How well do first-principles methods describe YbGa4 (I4/mmm)?

Volume
- calculated, DFT-r2SCAN: 19.36 Å³/atom
- expt.: 20.07 Å³/atom (diffraction)